First-principles data

| crystal | space group | system | theory | remark | result | experiment |
|---|---|---|---|---|---|---|
| TiRuAgGa | #119 | - | RPBE | - | cell volume per atom 15.7 A^3/atom | - |
| wurtzite BP | - | +1.6% biaxial strain parallel to (11-20) | PBE0@PBE | - | theoretical min. direct gap 4.065 eV | BP (F-43m): smallest direct gap 4.25 eV (film, photo- and electroreflectance) |
| YSeH | #187 | +0.8% uniaxial deformation along [11-20] | AM05 | - | theoretical min. direct gap 1.705 eV | - |
| NbRu2Al | #123 | - | DFT-PBEsol | - | ρ(300 K) 13.3 μΩ cm | - |
| TiRu2Al | #123 | - | DFT (r2SCAN) | - | cell volume per atom 13.8 A^3/atom | - |
| B2 PdCu | #221 | +1% uniaxial deformation along [110] | DFT-PBEsol | doubtful | DOS near EF (about ±0.2 eV) 0.719 states/eV per atom | - |
| Hf3CN2 | #164 | - | r2SCAN+D3(BJ) | - | theoretical energy band gap 0.00 eV | - |
| YGaPb | #216 | - | DFT-PBEsol | - | DOS near EF (about ±0.2 eV) 0.738 states/eV per atom; average electron speed at the Fermi level 5.266 10⁵ m/s; single-crystal elastic constant C11 59.46 GPa; single-crystal elastic constant C12 44.04 GPa; single-crystal elastic constant C44 -13.75 GPa | - |
| Hf2TaC3 | P-3m1 | - | DFT-PBEsol | - | ρ(300 K) 17.7 μΩ cm | - |
| galena (PbS) | #225 | at 2 GPa | DFT (r2SCAN) | - | theoretical energy band gap 0.58 eV | PbS (Fm-3m) at ambient pressure: band gap 0.41 eV (direct) |
| LiGa2 | #225 | - | DFT-PBE | - | E_form -0.03 eV per atom | - |
| Cu3Au-type PdCu3 | - | -0.8% biaxial strain parallel to (001) | DFT-PBEsol | doubtful | average electron speed at the Fermi level 6.977 10⁵ m/s | - |
| α-Ti | #194 | -3.6% biaxial strain parallel to (0001) | WC | doubtful | average electron speed at the Fermi level 2.488 10⁵ m/s | - |
| Li2PdO2 | #71 | -0.75% uniaxial deformation along [010] | DFT-PBE | - | me* 0.82 m₀ | - |
| ScAlN2 | P4/mmm | +1.2% uniaxial strain along [110] | GW (G0W0@PBE) | - | theoretical energy band gap 1.72 eV | - |
| rock-salt CaSe | Fm-3m | - | DFT-PBEsol | - | theoretical min. direct gap 2.841 eV | smallest direct gap 4.9 eV (NaCl type, single crystal, 2 K, direct gap at X point) |
| GaAl2N2As | #119 | - | DFT (r2SCAN) | doubtful: it includes the strain energy of another functional's geometry | E_form -0.63 eV per atom | - |
| ordered Ta0.5Nb0.5C | #123 | - | PET-OMAD-S (machine-learned potential) | - | shear modulus (VRH average) 142.4 GPa; Young's modulus E in the Hill approximation 367.1 GPa; single-crystal elastic constant C11 471.3 GPa; single-crystal elastic constant C12 264.6 GPa; single-crystal elastic constant C13 132.9 GPa; single-crystal elastic constant C33 603.0 GPa | - |
| TaW7 | #229 | - | DFT-PBEsol | - | theoretical energy band gap 0.00 eV | - |
| hcp Zn | - | - | PET-OMAD-S (machine-learned potential) | - | shear modulus (VRH average) 27.78 GPa; Young's modulus E in the Hill approximation 74.72 GPa; single-crystal elastic constant C11 155.7 GPa; single-crystal elastic constant C12 70.57 GPa; single-crystal elastic constant C13 65.16 GPa; single-crystal elastic constant C33 74.67 GPa | shear modulus 43 GPa (low reliability), Young's modulus 100 GPa (hcp), C11 163.68 GPa (hcp, single crystal, 295 K, adiabatic), C12 34.2 GPa (single crystal, 298 K, adiabatic), C13 50.3 GPa (hexagonal, single crystal, 298 K), C33 63.47 GPa (single crystal, 295 K) |
| Mg2ZnTe3 | #119 | - | DFT-PBEsol | - | volumetric mass density 4.360 g/cc; average nearest-neighbor distance 2.717 angstrom; lattice parameter along the a axis 4.452 angstrom; mean distance d_avg of the 4 nearest atoms from the Mg site 2.776 angstrom | - |
| SiC | #156 | at 5 GPa | DFT-PBEsol | - | lattice parameter along the a axis 3.058 angstrom; c lattice constant 12.51 angstrom; volumetric mass density 3.286 g/cc; average nearest-neighbor distance 1.873 angstrom; minimum distance from Si to its nearest neighbors 1.872 angstrom; longest Si bond length in the first coordination shell 1.881 angstrom | SiC (6H, P63mc) at ambient pressure: density 3.21 g/cm³ (calculated from cell, X-ray) |
| CsCl-type MgAu | - | - | DFT (LDA) | - | DOS near EF (about ±0.2 eV) 0.268 states/eV per atom; average electron speed at the Fermi level 13.85 10⁵ m/s; shear modulus (VRH average) 42.35 GPa; Young's modulus E in the Hill approximation 112.7 GPa; single-crystal elastic constant C11 135.6 GPa; single-crystal elastic constant C12 99.16 GPa | - |
| rock-salt BaSe | #225 | - | GW (G0W0@LDA) | - | theoretical min. direct gap 3.114 eV | smallest direct gap 3.66 eV (NaCl type, single crystal, 2 K, direct gap at X point) |
| rutile IrO2 | - | -1.2% biaxial strain parallel to (001) | BLYP | - | DOS near EF (about ±0.2 eV) 0.535 states/eV per atom; E(ε) − E(0) 4.649 meV per atom; avg. in-plane stress (+ = tension) -5.172 GPa | - |
| MgCd2Se3 | #119 | - | DFT-PBEsol | without LO-TO splitting | highest optical phonon frequency at Γ 289 1/cm | - |
| wurtzite ZnTe | #186 | - | DFT-PBEsol | - | bulk modulus B0 50 GPa | ZnTe (zincblende, F-43m): bulk modulus 51 GPa |
| AlBNP | #156 | at 4 GPa | WC | - | cell volume per atom 11.2 A^3/atom | - |
| RuVN2 | P-6m2 | - | DFT-PBEsol | - | E_form -0.29 eV per atom | - |
| V | Im-3m | +1.5% biaxial strain in the (110) plane, other dimensions held | DFT (r2SCAN) | - | theoretical energy band gap 0.00 eV | unstrained V (Im-3m): band gap 0 eV (a metal, no gap) |
| Lu | P63/mmc | at 8 GPa | DFT (r2SCAN) | doubtful | average electron speed at the Fermi level 3.538 10⁵ m/s | - |
| zinc-blende ZnS | #216 | applied [001]–[110] shear of +4.5% | GW (G0W0@PBE) | - | theoretical min. direct gap 3.225 eV | unstrained ZnS (zinc blende, F-43m): band gap 3.68 eV (direct, bulk) |